- ScNbO4 in No. 12: HSE06 hybrid DFT volume per atom 13.6 A^3/atom
- Sn2Ge5C in No. 35, (100) biaxial strain, ε = +0.8%: DFT (PBEsol) volume per atom 22.5 A^3/atom
- Ag2Cu2TiTe4 in I-42m, +1.5% biaxial strain in the (001) plane: HSE06 hybrid DFT volume per atom 27.5 A^3/atom
- Ca2AuAl7 in No. 115: OFR2 volume per atom 20.2 A^3/atom
- CaY2Pt3 in No. 123: DFT-LDA volume per atom 20.0 A^3/atom
- ZrAuGe2 in No. 129: rev-vdW-DF2 volume per atom 18.5 A^3/atom
- B1 TaC: DFT (PBEsol) volume per atom 10.9 A^3/atom; vs observed: volume 11.04 Å³/atom (diffraction)
- Sc2GaN3 in No. 71, (001) biaxial strain, ε = +2.4%: DFT (PBEsol) volume per atom 11.0 A^3/atom
- WMo2Cr in No. 216: r2SCAN meta-GGA volume per atom 14.7 A^3/atom
- NaCaLaBr6 in No. 143, (11-20) biaxial strain, ε = -2.25%: r2SCAN meta-GGA volume per atom 27.8 A^3/atom
- Co3RuGeSi3 in No. 146: r2SCAN+rVV10 volume per atom 11.5 A^3/atom
- LuScO2 in No. 166: SevenNet-l3i5 (machine-learned potential) volume per atom 16.1 A^3/atom
- Fr2CuAgTiS4 in C222, +2% uniaxial strain along [010]: r2SCAN meta-GGA volume per atom 27.8 A^3/atom
- La2InGa in No. 123: r2SCAN meta-GGA volume per atom 28.9 A^3/atom
- wurtzite ZnSe in No. 186: DFT-LDA volume per atom 21.5 A^3/atom; vs observed: volume 22.39 Å³/atom (diffraction)
- MoN2 in P63/mmc, +1.2% uniaxial strain along [11-20]: r2SCAN+rVV10 volume per atom 9.5 A^3/atom
- Ni2CuAl3 in No. 65: HSE06 hybrid DFT volume per atom 12.2 A^3/atom
- ScTaN2O in Fmm2: SCAN volume per atom 12.7 A^3/atom
- GaAl2N3 in No. 164: DFT-LDA volume per atom 8.5 A^3/atom
- YSc5AlN7 in No. 160, -3% strain applied along the [1-100] axis: r2SCANh volume per atom 11.1 A^3/atom
- GaBP2 in P-4m2, +1.6% uniaxial strain along [100]: DFT (PBEsol) volume per atom 15.6 A^3/atom
- Ba2AuCuP2 in No. 187: vdW-DF-cx volume per atom 23.9 A^3/atom
- CoPt in No. 129: DFT-LDA volume per atom 12.6 A^3/atom; vs observed: CoPt (P4/mmm): volume 13.34 Å³/atom (diffraction)
- cubic CaSiO3 perovskite in Pm-3m: MS-PBEl volume per atom 9.4 A^3/atom; vs observed: CaSiO3 (P-1): volume 13.26 Å³/atom (diffraction)